Q: What does HSE06 give for CdIn2SiO6 (space group I4/m) (lattice fixed to that of MgIn2SiO6)?
A: The calculated bandgap energy is 1.67 eV.

Task: estimate the TPSS result for MoSn (space group P213).
Answer: calculated bandgap energy 0.00 eV

In the lab, In0.4Ga0.6N (alloy, P63mc) shows a band gap of 2.05 eV (film, optical transmission).
Task: estimate the PBEsol result for ordered In0.4Ga0.6N (space group R3m) (-2.4% biaxial strain parallel to (0001)) (remark: doubtful: the gap is so narrow that the bands may be crossed or inverted).
Answer: calculated bandgap energy 0.07 eV

Task: estimate the HSE06@PBE result for ZnGa2GeO6 (space group I4/m) (remark: doubtful: the gap is so narrow that the bands may be crossed or inverted).
Answer: calculated bandgap energy 0.02 eV

Q: What does HSE06 give for a sheet of ScInTe3?
A: The calculated bandgap energy is 1.10 eV.

Task: estimate the HSE06@PBE result for Ba2PCl (space group R-3m).
Answer: calculated bandgap energy 1.82 eV

Task: estimate the HSE06@PBE result for a 2D slab of WSeTe (+1.5% uniaxial strain along the shortest lattice vector).
Answer: calculated bandgap energy 1.89 eV

Q: What does LDA give for NaLaHf2O6 (space group Fm-3m)?
A: The calculated bandgap energy is 2.82 eV.

Q: What does HSE06 give for ordered Sc0.75In0.25N (space group Pm-3m) (pressure: 15 GPa)?
A: The calculated bandgap energy is 1.13 eV.

Q: What does PBEsol0 give for In4Ga2P3Sb3 (space group Cm) (-1.6% biaxial strain parallel to (001))?
A: The calculated bandgap energy is 1.11 eV.

When unstrained ZnS (8H, P63mc) is measured, the band gap is 3.83 eV.
Task: estimate the HSE06@PBE result for 8H-ZnS (space group P6_3mc) (uniaxially strained by +1.5% along [0001]).
Answer: calculated bandgap energy 3.09 eV

Task: estimate the GW (G₀W₀@LDA) result for YScGaN3 (space group P3m1) (lattice fixed to that of YScInN3).
Answer: calculated bandgap energy 1.92 eV

Q: What does optB88-vdW give for SrBaHf2O6 (space group P4/mmm) (-0.8% biaxial strain parallel to (110))?
A: The calculated bandgap energy is 3.57 eV.

Task: estimate the HSE06@PBE result for Sr2HfSnO6 (space group P4/m).
Answer: calculated bandgap energy 4.95 eV

In the lab, unstrained Cu2O (Pn-3m) shows a band gap of 2.0 eV (0 K).
Q: What does GW (G₀W₀@PBE) give for cuprite Cu2O (-1.5% biaxial strain parallel to (001))?
A: The calculated bandgap energy is 1.00 eV.

Q: What does HSE06 give for KLaHfO4 (space group P4/nmm)?
A: The calculated bandgap energy is 5.07 eV.

Q: What does HSE06 give for WMoSe2Te2 (space group P3m1) (-2.4% uniaxial strain along [1-100], other dimensions held)?
A: The calculated bandgap energy is 0.82 eV.

Q: What does PBE give for NiBi2 (space group C2/m)?
A: The calculated bandgap energy is 0.00 eV.

Task: estimate the PBE0@PBE result for alpha-BeCl2 (space group Ibam) (+3% uniaxial strain along [001]).
Answer: calculated bandgap energy 8.64 eV

When Si0.5Ge0.5 (alloy, amorphous) is measured, the optical gap is 1.45 eV (film, hydrogenated a-Si,Ge:H, about 50 at.% Ge, glow discharge, Tauc plot).
Q: What does vdW-DF-cx give for ordered Si0.5Ge0.5 (space group P-6m2) (+1.6% biaxial strain parallel to (10-10))?
A: The calculated bandgap energy is 0.00 eV.

In the lab, unstrained ScN (rock salt, Fm-3m) shows a band gap of 1.2 eV (ARPES).
Q: What does HSE06 give for B1 ScN (+2% biaxial strain parallel to (001))?
A: The calculated bandgap energy is 0.89 eV.

Task: estimate the r2SCAN+rVV10 result for GeZrN2 (space group R-3m) (remark: doubtful: the gap is so narrow that the bands may be crossed or inverted).
Answer: calculated bandgap energy 0.11 eV

Task: estimate the PBEsol result for VW (space group I41/amd) (-4.5% biaxial strain in the (001) plane).
Answer: calculated bandgap energy 0.00 eV

Measurements on Cs2O (R-3m) find a band gap of 2.0 eV (approximate).
Task: estimate the GW (G₀W₀@PBE) result for Cs2O (space group R-3m).
Answer: calculated bandgap energy 1.02 eV

Task: estimate the LAK result for MgSnO2 (space group P4mm).
Answer: calculated bandgap energy 1.79 eV

Task: estimate the mBJ result for LiBiZr2O6 (space group P4/mmm).
Answer: calculated bandgap energy 3.20 eV

Q: What does r²SCAN give for Heusler LiNi2Sn (+2% biaxial strain parallel to (110))?
A: The calculated bandgap energy is 0.00 eV.

When MgSiN2 (Pna21) is measured, the band gap is 5.6 eV (X-ray emission and absorption).
Task: estimate the GW (G₀W₀@PBE) result for MgSiN2 (space group P3m1).
Answer: calculated bandgap energy 3.03 eV

As measured, unstrained PbFCl (P4/nmm) has a band gap of 5.2 eV (single crystal, reflection spectroscopy).
Q: What does LDA give for matlockite (PbFCl) (space group P4/nmm) (+1.5% biaxial strain in the (001) plane)?
A: The calculated bandgap energy is 3.18 eV.

Q: What does HSE06 give for Na2Ge2Se5 (space group Cmcm) (uniaxially strained by -2.4% along [010])?
A: The calculated bandgap energy is 2.60 eV.

Q: What does r²SCAN give for NiAs-type TiSe (space group P6_3/mmc)?
A: The calculated bandgap energy is 0.00 eV.

Task: estimate the B3LYP result for Pb2HfTiO6 (space group Imm2).
Answer: calculated bandgap energy 4.15 eV